Calculated properties

Gd<sub>3</sub>CSb (Pm-3m) by GGA-PBE => largest spin moment on one atom 6.830 μB
CsCrP2Se7 (C2), at 2 GPa by GGA-PBE => largest spin moment on one atom 2.819 μB
MgMnO<sub>2</sub> (R-3m) by GGA-PBEsol (remark: not the ground state) => largest spin moment on one atom 4.422 μB
FeTe, sheet by r²SCAN => largest spin moment on one atom 2.602 μB
GdNi2In7 (I4/mmm) by PBE+U => largest spin moment on one atom 6.950 μB
AlMn₂NbS₆ (R3, rhombohedral), lattice fixed to that of Cd₂AlNbS₆ by GGA-PBEsol => largest spin moment on one atom 4.232 μB
Ba<sub>5</sub>Co<sub>2</sub>Cr<sub>3</sub>O<sub>14</sub> (P1) by r²SCAN => largest spin moment on one atom 2.660 μB
PbMnTiO<sub>4</sub> (I4mm) by rev-vdW-DF2 => largest spin moment on one atom 2.976 μB
BaSr<sub>2</sub>V<sub>6</sub>O<sub>18</sub> (C222) by PBE+U => largest spin moment on one atom 0.000 μB
CsCrP<sub>2</sub>Te<sub>7</sub> (C2), uniaxial [100] strain of +2% by PW91 => largest spin moment on one atom 2.687 μB
Fe<sub>4</sub>N (Pm-3m) by HSE => largest spin moment on one atom 3.153 μB; vs expt.: ordered moment = 2 μB (for Fe, face-centre site)
Li<sub>8</sub>VO<sub>6</sub> (R-3), +1.5% equibiaxial strain in (0001) by GGA-PBEsol => largest spin moment on one atom 0.806 μB, energy relative to the unstrained cell 2.516 meV/atom, mean in-plane stress, positive in tension 3.268 GPa
K<sub>2</sub>Zn<sub>2</sub>Cr<sub>2</sub>O<sub>7</sub> (Pnn2) by PBE+U => largest spin moment on one atom 2.010 μB
CoCrSbO<sub>6</sub> (P4<sub>2</sub>nm) by r²SCAN => largest spin moment on one atom 3.030 μB
Ti2Co3Pt3 (P63/mmc) by GGA-PBE => largest spin moment on one atom 1.230 μB
NiZrF<sub>6</sub> (Fm-3m) by HSE => largest spin moment on one atom 1.788 μB
Eu3Pd7BC (P63/mmc) by PBE+U => largest spin moment on one atom 6.760 μB
Mo3IrO8 (R-3), -2.4% biaxial strain in the (0001) plane, other dimensions held by HSE => largest spin moment on one atom 1.056 μB
Ni2H (R-3m), spins alternating (11-20) planes by GGA-PBE => largest spin moment on one atom 0.000 μB, energy relative to the ferromagnetic start 2.36 meV per Ni atom
LiMnAs (P4/nmm), -0.5% biaxial strain in the (001) plane by GGA-PBEsol => largest spin moment on one atom 3.321 μB, energy relative to the unstrained cell 0.377 meV/atom, mean in-plane stress, positive in tension -0.536 GPa; vs expt.: LiMnAs (P4/nmm): ordered moment = 3.72 μB (for Mn, at 1.6 K, by neutron diffraction, on a powder)
Gd<sub>2</sub>O<sub>3</sub> (P-4m2) by WC => largest spin moment on one atom 6.874 μB
Cs2CuMn3F12 (R-3m) by PBE+U => largest spin moment on one atom 4.150 μB
VOCl, sheet by PBE+U => largest spin moment on one atom 1.852 μB
Mo<sub>3</sub>Cr<sub>2</sub>FeB (Fd-3m) by GGA-PBE => largest spin moment on one atom 0.980 μB
SrNi<sub>3</sub>Si<sub>4</sub>O<sub>12</sub> (C2) by r²SCAN => largest spin moment on one atom 1.720 μB
Mn<sub>2</sub>Ta<sub>2</sub>O<sub>7</sub> (Fd-3m) by SCAN (remark: not the ground state) => largest spin moment on one atom 4.607 μB
Sr2MnO4 (I4/mmm) by LAK => largest spin moment on one atom 2.765 μB; vs expt.: ordered moment = 2.42 μB (K2NiF4 type, for Mn, along c, neutron diffraction)
SrCoV<sub>3</sub>O<sub>8</sub> (R-3m) by PBE+U => largest spin moment on one atom 2.690 μB
K3VB2O6 (Pnnm) by r²SCAN => largest spin moment on one atom 1.860 μB
Pb<sub>2</sub>NiWO<sub>6</sub> (Fm-3m) by LAK => largest spin moment on one atom 1.728 μB
spinel CuGa2O4 (Fd-3m) by HSE => largest spin moment on one atom 0.641 μB
Gd<sub>2</sub>Co<sub>15</sub>Ga<sub>2</sub> (R-3m) by PBE+U => largest spin moment on one atom 7.030 μB